Computed values

Crystal  Space group  System  experimental value  Theory  Remark  Result
rhombohedral barium metatitanate  -  -  volume 12.85 Å³/atom (diffraction)  MACE-MPA-0 (machine-learned potential)  -  volume 13 Å³ per atom
ordered Sn0.5Ge0.5F2  C2221, orthorhombic  -  -  GGA-PBEsol  -  enthalpy of formation -2.2 eV/atom
tetragonal γ-lithium aluminium oxide(001) surface  -  6.3-Å-thick slab  -  revTPSS  -  calculated lowest direct bandgap 4.048 eV
bismuth oxysulphide (Bi2O2S)  I4/mmm, tetragonal  phosphorus at the oxygen position (P_O), substitution level 1/10  -  MACE-MPA-0 (machine-learned potential)  -  substitution energy 5.5 eV
ordered GeS0.5Se0.5  P21/m, monoclinic  isolated sheet, 1-layer  -  rVV10  -  cleavage energy 0.5 J/m²
PtCdF6  R-3, rhombohedral  -  -  HSE03  -  calculated max. energy gap near EF 3.911 eV; calculated energy of the lowest unoccupied state relative to the highest occupied state 3.911 eV
ordered Cd0.5Mg0.5Cl2  C2/m, monoclinic  isolated sheet, 1-layer  -  PBE0  -  EA 2.9 eV
ordered BaSe0.25S1.75  P1, triclinic  -  -  LDA  -  enthalpy of formation -1.6 eV/atom
cobalt metal (Co)  Fd-3m, cubic  (111) surface, 5.6-Å-thick slab  -  GGA-PBE  -  mean nearest-neighbor separation 2.351 Å; slab thickness between the outermost nuclei 3.691 Å; minimum interatomic distance 2.257 Å
beta-tin elemental silicon(001) surface  -  16.5-Å-thick slab  -  SCC-DFTB (tight binding)  -  density of states within about 0.2 eV of the Fermi energy 0.410 states/eV per atom
D022 NbPd3  I4/mmm  (100) surface, 7.8 Å film  -  GGA-PBEsol  -  mean nearest-neighbor separation 2.647 Å; slab thickness between the outermost nuclei 5.837 Å; minimum interatomic distance 2.629 Å
1T-SnSSe  -  phosphorus at the selenium position (P_Se), 25% P doping, +0.75% biaxial strain in the (0001) plane  -  PBE+D3(BJ)  -  calculated energy of the lowest unoccupied state relative to the highest occupied state 0.000 eV
SnNiTi2(100) surface  Ama2, orthorhombic  6.8-Å-thick slab  -  GGA-PBEsol  doubtful  density of states at the Fermi energy 1.262 states/eV per atom
PbHgS2  R3m  (11-20) surface, 8.2 Å film  -  GGA-PBEsol  -  ionization energy 5.3 eV
Co2BaAs2(101) surface  I4/mmm, tetragonal  11.1-Å-thick slab  -  WC  doubtful: it includes the strain energy of another functional's geometry  surface formation energy 1.2 J/m²
ordered W0.5Mo0.5Si2(100) surface  C2/m, monoclinic  15.7-Å-thick slab  -  GGA-PBE  -  density of states within about 0.2 eV of the Fermi energy 0.292 states/eV per atom